* Mg(BrO3)2·H2O [P21/c]: r²SCAN0 atomic volume 13.8 A^3/atom
* fluorite CaF2: DFT (r2SCAN) maximum directional lattice thermal conductivity at room temperature from the Boltzmann transport equation with r2SCAN 10.93 W m⁻¹ K⁻¹
* La(IO3)3 [Cc], (20-1) surface: DFT (r2SCAN) (remark: perhaps lowered by a distortion) surface energy γ 0.55 J/m²
* TmAgTe2 [P-3m1]: hybrid DFT (HSE06) atomic volume 28.3 A^3/atom
* TlSrCl3 [Cmcm]: hybrid DFT (HSE06) calculated smallest direct band-gap energy Eg,dir 5.15 eV, calculated Eg (with SOC) 4.69 eV
* BeZnSi2P4 [I-42m]: hybrid DFT (HSE06) largest eigenvalue of the κl tensor at room temperature (HSE06 + BTE) 51.21 W m⁻¹ K⁻¹, relative increase in HSE06 κph at room temperature with all elements monoisotopic 5.6 %
* Ba3Si2As4 [C2/c]: DD-RSH-CAM with spin-orbit coupling calculated band gap 1.45 eV
* Ba2CdAs2 [Cmc21]: evGW0 from r²SCAN minimum direct band gap (evGW0) 1.18 eV
* ilmenite (FeTiO3): DFT (r2SCAN) (remark: without scattering by electrons or spins) phononic thermal conductivity κph parallel to the crystallographic a axis at room temperature from the BTE at the r2SCAN level 5.42 W m⁻¹ K⁻¹, lattice contribution to the thermal conductivity along b at room temperature (Boltzmann transport, r2SCAN meta-GGA) 5.42 W m⁻¹ K⁻¹, c-axis lattice thermal conductivity at room temperature from the Boltzmann transport equation with r2SCAN 3.18 W m⁻¹ K⁻¹, κL (avg., isotopically pure, 300 K, r2SCAN-BTE) 4.68 W m⁻¹ K⁻¹, maximum directional lattice thermal conductivity at room temperature from the Boltzmann transport equation with r2SCAN 5.42 W m⁻¹ K⁻¹ [measured: thermal conductivity 2.38 W/(m K) (ilmenite, 293 K), thermal conductivity 1.9 W/(m K) (ilmenite, 298 K, average of literature measurements, mostly 20-35 C)]
* ordered Ga0.5Al0.5N [Pna21], temperature: 300: Boltzmann equation in r²SCAN r²SCAN-calculated mean κph at room temperature 108.7 W m⁻¹ K⁻¹, lowest principal lattice thermal conductivity at room temperature from the phonon Boltzmann equation with r2SCAN force constants 107.06 W m⁻¹ K⁻¹, lattice thermal conductivity anisotropy ratio κ_max/κ_min at room temperature (BTE, r2SCAN) 1.04, ⟨Γ/ω⟩ (phonon BTE, r2SCAN, 300 K) 0.32 %, r2SCAN BTE coherent share of κ_lat at room temperature 0.14 %
* AgHg2InSe4 [Cm]: hybrid DFT (HSE06) calculated band gap 0.23 eV
* Nb3SiC [Cmcm]: DFT (r2SCAN) compression modulus 231 GPa
* β-Si3N4 [P63/m]: DFT (r2SCAN) total magnetic moment per atom 0.00 μB/atom
* KTaO3 [Pm-3m]: DFT (r2SCAN) calculated Kane parameter Ep for the transition across the lowest direct bandgap 1.79 eV
* GaAl2N3 [Cm]: DD-r²SCANH with spin-orbit coupling calculated band gap 5.52 eV [measured: GaAl2N3 (alloy, P63mc): band gap 4.87 eV (film, optical transmittance and reflectance)]
* GaSiS3 [P-31m]: hybrid DFT (HSE06) calculated band gap 2.22 eV